As measured, ThTi2O6 (C2/m) has a volume of 12.86 Å³/atom (diffraction). DFT-r2SCAN predicts that trigonal thorium titanium oxide ThTi2O6 (P-31m, #162) has an atomic volume of 12.6 Å³/atom. MS2 gives cubic Zr6Os7Ga16 intermetallic (Fm-3m, #225) an atomic volume of 16.1 Å³/atom. DFT-r2SCAN predicts that Y3CoO6 (Cmc21) has a ΔHf of -3.20 eV per atom. r2SCAN+rVV10 gives tetragonal cesium indium iodide Cs4InI5 (P4, #75) an atomic volume of 45.3 Å³/atom. DFT-r2SCAN gives Ag2GaAlO4 (P-3m1) a net magnetic moment μ of 0.00 μ_B/atom. DFT-r2SCAN predicts that a (001)-oriented surface of tetragonal CePd2Al2 intermetallic (P4/nmm, #129) has an E_surf of 1.35 J/m². HSE06, on the structure from r2SCAN+U, of the electrons alone, at long wavelengths gives NiV2O6 (P-1) a refractive index of 2.242 and a n_max − n_min of 0.175. DFT-r2SCAN gives tetragonal KMgBi intermetallic (P4/nmm, #129) a reaction energy ΔEr for decomposition yielding solid Mg of 0.91 eV per Mg atom and a first-step mass loss due to Mg release of 8.9 %. r2SCAN+rVV10 predicts that KLi2Sb (Fm-3m) has a crystallographic density Dx of 3.16 g/cm³, an energy relative to the most stable decomposition products of 57 meV/atom and a cohesive energy of the solid of 2.37 eV per atom. AFQMC on cohesion (with the RPA's size correction) gives rhombohedral Al2 C1 O1 (R-3m, #166) an AFQMC cohesive energy of 5.80 eV per atom and a ratio of the correlation contribution to the total cohesive energy of 32.1 %. r2SCAN+U predicts that tetragonal magnesium niobium vanadium oxide Mg30NbVO32 (100) (P4/mmm, #123) has an E_surf of 1.03 J/m². DD-RSH-CAM predicts that Ca2BN2Cl (Pnma) has an offset of the lowest direct gap above the band gap calculated with DD-RSH-CAM of 0.05 eV. r2SCAN+DMFT at 600 K with a fixed double counting, paramagnetic predicts that orthorhombic HfIrZn intermetallic (Cmcm, #63) has a DMFT spectral gap in the paramagnetic state of 0.0 eV, a m*/m_band (DMFT) of 1.01, an electronic specific heat coefficient γ per formula unit from dynamical mean-field theory of 2.5 mJ/(mol K²), an instantaneous local moment (DFT+DMFT) of 1.236 μB and a long-lived local magnetic moment (DMFT) of 0.04 μB. r2SCAN+rVV10 predicts that rhombohedral zinc indium tin oxide ZnIn2SnO6 (R3, #146) has a K0 of 172 GPa. DFT-HSE06 predicts that cubic lithium zinc phosphide LiZnP (F-43m, #216) has a calculated direct band gap of 2.67 eV. DFT-r2SCAN predicts that tetragonal thorium chromium silicide ThCr2Si2 (I4/mmm, #139) has a K0 of 116 GPa. derived from r2SCAN+rVV10 and from the RPA on formation and cohesion (on r2SCAN's orbitals) gives chalcopyrite CdSiAs2 (I-42d) a negative of the RPA formation enthalpy per unit volume of 1.11 kJ/cm³. DFT-HSE06 predicts that monoclinic lanthanum nickel cobalt oxide La2NiCoO6 (P2_1/c, #14) has a net magnetic moment μ of 0.30 μ_B/atom. the RPA on formation and cohesion (on r2SCAN's orbitals) gives orthorhombic manganese nickel silicide MnNiSi (Pnma, #62) an atomisation energy per atom within the random phase approximation (RPA) of 4.15 eV per atom. HSE06, with r2SCAN's spin-orbit correction and a shift set by hand predicts that anti-Ruddlesden–Popper Ca4As2O (light: lamp, lifetime: 1, gap: HSE06, bands: semilocal, shift: -0.13) (remark: with an input set by hand) has a calculated absorber band gap in the cell of 1.73 eV. diffusion Monte Carlo on cohesion (with LDA's fixed nodes) gives tetragonal Be1 N4 Si2 Zn1 (I-4, #82) an E_coh (DMC) of 5.33 eV per atom. DFT-r2SCAN predicts that tetragonal lithium strontium phosphide Li4SrP3 (P4/mmm, #123) has a crystallographic density Dx of 2.41 g/cm³, an energy relative to the most stable decomposition products of 14 meV/atom and a total DOS at the Fermi energy of 0.27 per eV per atom. DFT-r2SCAN predicts that paracostibite CoSbS has an energy to release solid elemental sulfur of 0.72 eV per S atom and a first-step mass loss due to S release of 2.3 %. DFT-r2SCAN predicts that tetragonal platinum silicide Pt4Si (113) (P4/nmm, #129) has an E_surf of 1.65 J/m².